{"formula": "Sc-Pd compound ScPd", "sg": "Pm-3m", "xc": "GGA-PBEsol", "volume [Å³/atom]": 17, "experiment": "volume = 17.69 Å³/atom (diffraction)"}
{"formula": "cadmium indium gallium telluride (CdInGaTe4)", "sg": "P222", "xc": "DFT-LDA", "effective mass of electrons [m₀]": 0.11}
{"formula": "TaCu", "sg": "R-3m", "xc": "PET-OMAD-S (machine-learned potential)", "remark": "without LO-TO splitting", "highest-frequency Γ mode without LO–TO splitting [cm^-1]": 207}
{"formula": "NbCo", "sg": "Pm-3m", "xc": "GGA-PBE", "B_0 [GPa]": 193}
{"formula": "CrB-type YSi", "case": "-2.4% (100) biaxial strain", "xc": "MACE-MPA-0 (machine-learned potential)", "strain energy E_s [meV/atom]": 12.98, "average of the two in-plane principal stresses (tension taken as positive) [GPa]": -4.189}
{"formula": "copper aluminum oxide (CuAlO2)", "sg": "P3m1", "xc": "r²SCAN", "a [angstrom]": 3.032, "c-axis length [angstrom]": 5.518, "crystallographic density D_x [g/cm³]": 4.630, "mean nearest-neighbour distance [angstrom]": 1.818, "experiment": "CuAlO2 (rhombohedral, R-3m): density = 5.104 g/cm³ (X-ray)"}
{"formula": "Zn-Zr-Ni-In compound ZnZr2NiIn", "sg": "Cmmm", "xc": "PET-OMat-S (machine-learned potential)", "lowest ω_opt(Γ) (< 0 if imaginary) [cm^-1]": 82.05}
{"formula": "C1 Hf4 N7 Ti4", "sg": "Amm2", "case": "P = 20 GPa", "xc": "PET-MAD-S 1.6 (machine-learned potential)", "volume [Å³/atom]": 10}
{"formula": "zirconium molybdenum sulfide (ZrMoS4)", "sg": "P2/m", "case": "P = 2 GPa", "xc": "optB88-vdW", "volume [Å³/atom]": 19}
{"formula": "HfZrC2", "sg": "P4/mmm", "case": "-4.5% uniaxial strain along [100], other dimensions held", "xc": "PET-OMAD-S (machine-learned potential)", "lowest ω_opt(Γ) (< 0 if imaginary) [cm^-1]": 173.6}
{"formula": "ordered InAs0.5Sb0.5", "sg": "P-4m2", "xc": "HSE03+SOC", "remark": "doubtful: so small a gap may close between the k-points", "computed band-gap energy [eV]": 0.1, "experiment": "InAs0.5Sb0.5 (alloy, zinc blende, F-43m): band gap = 0.11 eV (film, 5 K, magneto-infrared transmission)"}
{"formula": "ordered Ga0.5Al0.5P0.5As0.5", "sg": "R3m", "xc": "GW (G0W0 from PBE)", "computed lowest direct band-gap energy E_dir [eV]": 2.265}
{"formula": "CdS", "sg": "P63mc", "xc": "PET-OMAD-S (machine-learned potential)", "volume [Å³/atom]": 25, "experiment": "CdS (F-43m): volume = 24.81 Å³/atom (diffraction)"}
{"formula": "lanthanum scandium titanium oxide (La2ScTiO6)", "sg": "P4/mmm", "xc": "GGA-PBE", "remark": "doubtful: it includes the strain energy of another functional's geometry", "formation energy [eV/atom]": -3.3}
{"formula": "W3Mo5N8", "sg": "P-3m1", "case": "at 6 GPa", "xc": "CHGNet 0.3.0 (machine-learned potential)", "volume [Å³/atom]": 10}
{"formula": "lead tin oxide (PbSnO3)", "sg": "P4mm", "xc": "MS2", "remark": "doubtful", "directionally averaged hole effective mass (harmonic mean) [m₀]": 0.953}